Calculated properties

Formula & Space group & System & Theory & Remark & Result & experiment \\
\hline
Al$_3$PAs$_2$ & Imm2, no. 44 & - & BLYP & doubtful & mean electron effective mass 0.35 m_e & - \\
Sr2HfTiO6 & Pmm2 & -1.5% biaxial strain in the (010) plane & PET-OMat-S (machine-learned potential) & - & energy relative to the unstrained cell 5.325 meV/atom; mean in-plane stress, positive in tension -4.461 GPa & - \\
Ni$_3$CoFe$_4$ & P4mm, no. 99 & ε$_{biax}$ = -1.2% in the (100) plane & PET-OMat-S (machine-learned potential) & - & volume 11.1 Å³/atom & - \\
ordered NiGe$_{0.4}$Si$_{0.6}$ & C2/m, no. 12 & - & DFT (PBEsol) & - & density 6.975 g/cm³; mean distance to the nearest neighbour 2.335 Å; lattice constant a 14.42 Å; lattice constant b 3.733 Å; lattice constant c 4.657 Å; β of the conventional cell 96.81 ° & - \\
AuOsYLu & F$\bar{4}$3m, no. 216 & - & DFT (PBE) & - & density of states within about 0.2 eV of the Fermi level 0.516 states/eV per atom; mean Fermi velocity 6.477 10⁵ m/s & - \\
Ir4Ni4Ge3Si5 & Pm & - & MACE-MPA-0 (machine-learned potential) & without LO-TO splitting & highest zone-center phonon frequency 391 cm-1 & - \\
In$_3$Au & I4/mmm, no. 139 & - & DFT (PBEsol) & - & formation energy -0.02 eV/atom & - \\
ScGdO$_3$ & Pnma, no. 62 & ε$_{biax}$ = -1.5% in the (001) plane & DFT (PBE) & - & lattice constant a 5.697 Å; lattice constant b 7.904 Å; lattice constant c 5.584 Å; density 6.610 g/cm³; mean distance to the nearest neighbour 2.135 Å; shortest distance from Sc to its first shell of neighbours 2.097 Å & ScGdO3 (Pnma): a = 5.745, b = 7.929, c = 5.481 Å (diffraction, on the paper's own axes); unstrained ScGdO3 (perovskite, Pnma): density 6.638 g/cm³ (from unit-cell volume) \\
PdCo$_3$ & Imm2, no. 44 & in the ferromagnetic phase & DFT (PBE) & - & formation energy 0.08 eV/atom & - \\
TlScS$_2$ & P6$_3$/mmc, no. 194 & - & LAK & - & hole mass (harmonic mean over directions) 0.417 m_e & - \\
ordered Ga$_{0.75}$Al$_{0.25}$P$_{0.75}$As$_{0.25}$ & Cm, no. 8 & ε_[010] = +1.5%, uniaxial & WC & doubtful & mean electron effective mass 0.34 m_e & - \\
Ta2W2CN3 & P3m1 & - & SCAN & - & density of states within about 0.2 eV of the Fermi level 0.237 states/eV per atom & - \\